Calculated properties

GGA-PBEsol gives a nitrogen substitutional on carbon in CSi (Imm2) (under -3% of biaxial strain in the (110) plane, 12.5% N) a unit-cell parameter a of 2.990 Å, a cell parameter along the b axis of 3.107 Å, a lattice parameter c of 4.228 Å, a doped-site bond distance d_avg, averaged over the 4 nearest neighbours of 1.891 Å and a relative change in volume per atom of -0.215 %. GGA-PBEsol gives In4GaSb3P2 (Imm2) a ΔE_f of -0.1 eV atom⁻¹. PBE+D3(BJ) gives the AlB₂GaN₄(010) surface (Cm) (7.1 Å film) a computed bandgap energy of 2.1 eV. DFT-LDA predicts that a sheet of Al2TeSe (R3m) (1 layer) has an E_vac − E_CBM of 3.8 eV. WC gives the (11-20) surface of CoAg (P-6m2) (5.3 Å film) a vacuum work function of 4.2 eV. DFT-LDA predicts that a neutral O vacancy (5-fold site) in RbNaH2O2 (Pm) (under +1% of biaxial strain in the (001) plane (on the ordered crystal's own axes), 36-atom cell, from the pure elements) (remark: doubtful: it includes the strain energy of another functional's geometry) has a ΔE_f of 4.0 eV. GGA-PBEsol predicts that a gallium substitutional on aluminum in alpha-AlF₃ (1 in 8) has a substitution energy of 3.8 eV. optB88-vdW gives V substituting for Ti (site 1 of 2) in LiTi3S6 (P-3m1) (1 in 12) (remark: doubtful: it includes the strain energy of another functional's geometry) a substitution energy of 1.4 eV. GGA-PBE predicts that Ag₃AuCu₈Sn₄ (Cm) has a mean density of states in a window of roughly ±0.4 eV centred on E_F of 0.302 states/eV per atom. rSCAN predicts that the ordered Sn₀.₂₅Ge₀.₇₅(112̄0) surface (P3m1) (6.2 Å film, hydrogen-capped) has an IP of 5.2 eV. GGA-PBEsol gives B2 CoFe (Pm3̄m) a unit-cell parameter a of 2.798 Å. In the lab, it shows a = 2.856 Å. GGA-PBEsol predicts that PdPt3Ge2Si2 (Pm) (remark: doubtful: it includes the strain energy of another functional's geometry) has a ΔE_f of -0.6 eV atom⁻¹.